Crystal & Symmetry & lab value & Theory & Computed VBM–CBM gap [eV] \\
\hline
delafossite CuGaO2 & R-3m & band gap 2.55 eV (powder, optical absorption) & HSEsol & 2.4 \\